Simulation summary

When rhombohedral molybdenum(III) oxide (Mo2O3) (R-3c, no. 167) is calculated with r2SCAN, the modulus of rigidity is 169 GPa and the Young's modulus of elasticity is 426 GPa.
When rutile nickel fluoride (P4_2/mnm, no. 136) is calculated with r2SCAN+U, the B_0 is 125 GPa. In experiments on it, the bulk modulus is 119 GPa.
We ran PBEsol+DMFT at 600 K with a fixed double counting on Fe2NiB (Pnma) and found that its magnetic-ion share of the DMFT DOS at the gap edge where that share is smaller (0 if gapless or if a wide band sets the gap) is 0.00 %.
We ran r2SCAN on the (110) face of cubic LiTl2InF6 (Fm-3m, no. 225) and found that its surface formation energy is 0.31 J/m^2.
We ran r2SCAN on yttrium ruthenate pyrochlore (remark: the magnetic order is undecided) and found that its maximum local magnetic moment is 1.18 Bohr magnetons and its saturation magnetisation μ_0M_s is 0.00 T. Experiment gives it an ordered moment of 1.36 μB (cubic pyrochlore, for Ru, neutron powder diffraction).
We ran the RPA on the spins' coupling (on r2SCAN+U's orbitals) on cubic Sr2MnSnO6 (Fm-3m, no. 225) and found that its E_AFM − E_FM (RPA) is -13 meV per magnetic atom.
When hexagonal cesium magnesium iodide (CsMgI3) (P6_3/mmc, no. 194) is calculated with HSE06, the calculated minimum vertical gap between the valence and conduction bands is 4.18 eV. Experimentally, it has a band gap of 4.8 eV (CsNiCl3 type, approximate value).
We ran r2SCAN on rhombohedral Ti2Nb2C3 (R-3m, no. 166) and found that its average volume per atom is 11.8 A^3/atom.
We ran AMSET (on r2SCAN's bands) on orthorhombic Bi2CdO5 (Pbca, no. 61) (light: 638, lifetime: 1, gap: HSE06, bands: semilocal, shift: -0.17) (remark: with an input set by hand) and found that its electron mobility (μ_e) of the cell's absorber is 53.4 cm²/Vs and its hole mobility μ_p in the solar cell is 2.1 cm²/Vs.
We ran r2SCAN+rVV10 on orthorhombic Ti3Zn2Ga (Cmmm, no. 65) and found that its modulus of rigidity is 68 GPa and its Young's modulus of elasticity is 171 GPa.
We ran r2SCAN on orthorhombic LaAsSe3 (Pna2_1, no. 33) and found that its formation energy from the elements is -1.22 eV atom⁻¹.
We ran r2SCAN on orthorhombic MgGaF5 (C222_1, no. 20) and found that its modulus of rigidity is 48 GPa and its Young's modulus of elasticity is 123 GPa.
We ran revTPSS on ZrTa2C3 (Immm) and found that its crystal density is 11.72 g/cm^3 and its D(E_F) is 0.29 per eV per atom.
When the (010) face of monoclinic CuBeGaSe3 (Cm, no. 8) is calculated with r2SCAN, the ionization energy is 5.35 eV.
When triclinic C2S7Cl6 (P-1, no. 2) is calculated with r2SCAN+D4, the modulus of rigidity is 4 GPa and the Young's modulus of elasticity is 11 GPa.
We ran r2SCAN on trigonal UCu2P2 (P-3m1, no. 164) and found that its calculated band gap is 0.00 eV.
We ran r2SCAN on the (011) face of monoclinic Hf2GaSi (P2_1/m, no. 11) and found that its surface formation energy is 2.01 J/m^2.
When rock-salt strontium telluride (Fm-3m, no. 225) is calculated with AFQMC on cohesion (against r2SCAN), the AFQMC correction to E_coh is -0.03 eV atom⁻¹.
We ran r2SCAN on hexagonal BaGdZn2Ge2 (P6_3/mmc, no. 194) and found that its B_0 is 63 GPa.
When stillwellite-type BaBAsO5 is calculated with diffusion Monte Carlo on cohesion (with LDA's fixed nodes), the DMC cohesive energy is 5.56 eV atom⁻¹.
We ran r2SCAN on C15 RbBi2 and found that its formation energy from the elements is -0.36 eV atom⁻¹.
When monoclinic Y2HgO4 (C2/m, no. 12) is calculated with r2SCAN, the average volume per atom is 14.8 A^3/atom.
We ran r2SCAN on orthorhombic Ti2Zn2In (Cmmm, no. 65) and found that its B_0 is 99 GPa.
When monoclinic Ba2CrO5 (C2/m, no. 12) is calculated with r2SCAN, the magnetization M is 0.00 μB/atom.
When the (10-10) face of α-beryllium oxide is calculated with r2SCAN, the ionization energy is 7.35 eV.
We ran r2SCAN on hexagonal Co3Si (P6_3/mmc, no. 194) and found that its average volume per atom is 10.6 A^3/atom.
We ran r2SCAN on Sc2Te3 (Fddd) (no spin) and found that its formation energy from the elements is -1.44 eV atom⁻¹.
We ran r2SCAN+rVV10 on rhombohedral Sb2Se2S (R-3m, no. 166) and found that its B_0 is 36 GPa.
When tetragonal Cu2GaBS4 (I-4, no. 82) is calculated with r2SCAN+rVV10, the magnetization M is 0.00 μB/atom.
We ran r2SCAN on rock-salt nickel hydride and found that its H2 release energy is 0.04 eV per molecule and its first-stage gravimetric H2 release capacity is 1.69 %.
When the (21-34) face of rhombohedral Sc3RhO6 (R-3, no. 148) is calculated with r2SCAN, the surface formation energy is 1.53 J/m^2.
We ran r2SCAN+rVV10 on gray As (R-3m) and found that its magnetization M is 0.00 μB/atom.